First-principles data

r²SCAN+D3(BJ) run on MoSTe (R3m) finished: calculated smallest direct gap = 1.515 eV
vdW-DF-C09 run on Cs2K2OBr2 (I4/mmm) finished: calculated smallest direct gap = 1.348 eV
HSE06 run on Ti3NbCN3 (Pmm2), on the lattice of Ti3VCN3 finished: density of states within about 0.2 eV of the Fermi level = 0.284 states/eV per atom
GW (G0W0@PBE) run on Ga5B3As8 (R3m) finished: calculated smallest direct gap = 0.864 eV
r²SCAN+D4 run on SrLi2O2 (strontium lithium oxide) (I4_1/amd) finished: lowest optical phonon at the zone centre (negative if imaginary) = -107.8 cm⁻¹, mean electronic relative permittivity = 3.203, long-wavelength refractive index (mean over directions) = 1.790, birefringence (extraordinary less ordinary index) = -0.044
PET-MAD-S 1.6 (machine-learned potential) run on Hf2ZrSeS5 (Cm) finished: bulk modulus = 52 GPa
r2SCAN run on Y3Zn2In intermetallic (P4/mmm) finished: lattice constant a = 3.571 Å, lattice constant c = 11.24 Å, density = 5.936 g/cm³, mean distance to the nearest neighbour = 3.110 Å, mean distance from Zn to its 14 nearest neighbours = 3.307 Å
mBJ run on epsilon-iron monosilicide (P2_13) finished: calculated band gap = 0.37 eV [experiment: band gap 0.06 eV (cubic, single crystal, electrical resistivity)]